Calculated properties

When BaIrAuBi2 (space group No. 11) is calculated with r²SCAN+rVV10, the absorption of a small sphere in water (400 to 700 nm) is 20 μm²/μm³ and the absorption of a small sphere in water (700 to 1350 nm) is 7.4 μm²/μm³.

When Ca2CuSi3 (space group No. 69) is calculated with r2SCAN meta-GGA, the elastic constant (C11) is 205 GPa, the elastic constant (C12) is 21.4 GPa, the elastic constant (C13) is 45.5 GPa, the elastic constant (C22) is 110 GPa, the elastic constant (C23) is 20.8 GPa and the elastic constant (C33) is 206 GPa.

When YSnBi (space group No. 63) is calculated with r²SCAN+rVV10, the colour CIELAB (L*) is 78, the colour CIELAB (a*) is 2, the colour CIELAB (b*) is 1 and the colour CIELAB (C*) is 2.

When Sc2Pt2Zn3 (space group C2/m) is calculated with r2SCAN meta-GGA, the elastic constant (C44) is 67.1 GPa, the elastic constant (C55) is 50.9 GPa, the elastic constant (C66) is 31.4 GPa, the elastic constant (C15) is -4.0 GPa, the elastic constant (C25) is 4.5 GPa and the elastic constant (C35) is 17.3 GPa.

We ran r2SCAN meta-GGA on MgSnMoO6 (space group No. 102) and found that its electron density of states mass is 1.1 m_e, its effective density of conduction states at 300 K is 2.8e+19 per cm³, its distance to the next conduction band is 0.83 eV, its hole mass is 2.0 m_e, its hole density of states mass is 1.9 m_e and its effective density of valence states at 300 K is 6.7e+19 per cm³.

We ran r²SCAN+rVV10 on Cu2InTe3 (space group No. 9) and found that its nearest neighbours (Cu–Te) is 2.54 Å and its nearest neighbours (In–Te) is 2.79 Å.

We ran r2SCAN meta-GGA on Sc3PtN (space group No. 62) and found that its elastic constant (C11) is 192 GPa, its elastic constant (C12) is 118 GPa, its elastic constant (C13) is 76.2 GPa, its elastic constant (C22) is 184 GPa, its elastic constant (C23) is 120 GPa and its elastic constant (C33) is 226 GPa.

When K2NiF4-type Sr2CoO4 is calculated with r²SCAN+U, the nearest neighbours (Co–O) is 1.89 Å and the nearest neighbours (Sr–O) is 2.51 Å.

We ran r2SCAN meta-GGA on Y3PdAl3Sn2 (space group No. 189) and found that its states at the Fermi level is 0.43 per eV per atom.

When BaMg13 (space group No. 226) is calculated with r2SCAN meta-GGA (remark: metallic, and in good metals electrons carry most of the heat), the bulk over shear modulus is 1.32, the longitudinal sound speed is 5.72 km/s, the transverse sound speed is 3.51 km/s, the mean sound speed is 3.88 km/s, the Debye temperature is 390 K and the minimum lattice thermal conductivity is 0.81 W/(m K).

When C14H12N2O4Pb (space group No. 2) is calculated with HSE06 hybrid DFT, the computed least direct gap is 3.59 eV, the computed band gap with spin-orbit coupling is 3.47 eV and the computed least direct gap with spin-orbit coupling is 3.54 eV.

When Li2InPaBr8 (space group No. 10) is calculated with r²SCAN+rVV10 shifted to the HSE06 gap, the refractive index at 589 nm (along b) is 2.12, the refractive index at 589 nm (at 37° from a) is 2.00 and the refractive index at 589 nm (at 45° from c) is 2.03.

We ran r2SCAN meta-GGA on Fe7Co (space group No. 71) (remark: metallic, and in good metals electrons carry most of the heat) and found that its electronic thermal conductivity by Wiedemann Franz at 300 K (PBEsol) is 88 W/(m K), its bulk over shear modulus is 2.41, its longitudinal sound speed is 5.90 km/s, its transverse sound speed is 3.05 km/s, its mean sound speed is 3.42 km/s, its Debye temperature is 450 K and its minimum lattice thermal conductivity is 1.3 W/(m K).

When CsOsRhP2 (space group No. 119) is calculated with r2SCAN meta-GGA, the field gradient Vzz (Cs) is -10.1 ×10²¹ V/m², the field gradient's asymmetry (Cs) is 0.00, the quadrupole coupling size (Cs) is 0.834 MHz, the highest NQR line (Cs) is 0.179 MHz, the field gradient Vzz (Rh) is 6.14 ×10²¹ V/m² and the field gradient's asymmetry (Rh) is 0.00.

When Rh2NbSi (space group P4/mmm) is calculated with r2SCAN meta-GGA, the unscreened plasma energy of free electrons is 5.22 eV, the least unscreened plasma energy over polarisations is 4.76 eV, the lowest plasmon is 21.43 eV, the sunlight absorbed by an opaque piece is 44 %, the daylight through a 10 nm film is 23 % and the width of hyperbolic range is 0.00 eV.

When h-DyMnO3 is calculated with r²SCAN+U, the mean spins with what they induce (Mn) is 4 μB.

When SrGaTaO5 (space group No. 15) is calculated with HSE06 hybrid DFT, the computed band gap is 5.2 eV.

We ran r2SCAN meta-GGA on Ni2PtSi4 (space group No. 166) and found that its absorption of a small sphere in water (400 to 700 nm) is 15 μm²/μm³ and its absorption of a small sphere in water (700 to 1350 nm) is 6.4 μm²/μm³.

When C2H3AgN4 (space group C2/c) is calculated with r²SCAN+rVV10, the elastic constant (C11) is 41.2 GPa, the elastic constant (C12) is 36.7 GPa, the elastic constant (C13) is 33.5 GPa, the elastic constant (C22) is 120 GPa, the elastic constant (C23) is 34.4 GPa and the elastic constant (C33) is 35.9 GPa.

When Mo4Fe25 (space group No. 217) is calculated with r2SCAN meta-GGA, the magnetisation is 1.99 T and the spin polarisation at Fermi level is -43 %.

We ran r2SCAN meta-GGA on Sr2AuSn3 (space group No. 69) and found that its states at Fermi level with spin-orbit coupling is 0.22 per eV per atom.

We ran r2SCAN meta-GGA on TaVB2 (space group Amm2) and found that its quadrupole coupling size (V) is 1.89 MHz and its highest NQR line (V) is 0.372 MHz.

We ran r²SCAN+rVV10 on Cd3AsI2Cl (space group No. 6) and found that its mean Bader basin volume (Cd) is 23.3 Å³, its mean Bader basin volume (As) is 31.4 Å³, its mean Bader basin volume (I) is 47.2 Å³ and its mean Bader basin volume (Cl) is 33.5 Å³.

When C13H11Cl2NO2S (space group No. 2) is calculated with r²SCAN+rVV10, the mean Bader basin volume (C) is 10.4 Å³, the mean Bader basin volume (H) is 6.1 Å³, the mean Bader basin volume (O) is 17.6 Å³, the mean Bader basin volume (N) is 13.2 Å³, the mean Bader basin volume (S) is 5.8 Å³ and the mean Bader basin volume (Cl) is 29.3 Å³.

When K3PmAc2S6 (space group No. 12) is calculated with r²SCAN+rVV10, the electron effective mass is 0.61 electron masses.

We ran r2SCAN meta-GGA on CaLaPdAu (space group Amm2) and found that its mean Bader charge (Ca) is 1.38 e, its mean Bader charge (La) is 1.43 e, its mean Bader charge (Pd) is -1.36 e and its mean Bader charge (Au) is -1.46 e.

When Cs2Pd2RhS4 (space group No. 69) is calculated with r²SCAN+rVV10, the energy above hull is 32 meV/atom, the cohesive energy is 4.03 eV/atom and the density is 5.08 g/cm³.

When CdO (space group No. 156) is calculated with r2SCAN meta-GGA, the hole mass (in the ab plane) is 1.6 m_e and the hole mass (along c) is 4.6 m_e.

When Ra2CuCl6 (space group No. 14) is calculated with r²SCAN+U+rVV10, the site moments (Cu) is 0.60 μB.

We ran r2SCAN meta-GGA on LaCuO3 (space group No. 57) and found that its volume is 14 Å³ per atom. Experiment gives LaCuO3 (P4/mmm) a volume of 11.59 Å³/atom (diffraction).

We ran r²SCAN+rVV10 on Ba3OSeS (space group No. 11) and found that its electron mass (at 11° from the normal to the ab plane) is 0.41 m_e, its electron mass (at 11° from a) is 1.1 m_e and its electron mass (along b) is 1.1 m_e.

We ran r2SCAN meta-GGA on Fr2RbCmF6 (space group Fm-3m) and found that its electrons per atom (filled shells, F 2p) is 5.7 and its band centre from the valence band top (filled shells, F 2p) is -3.37 eV.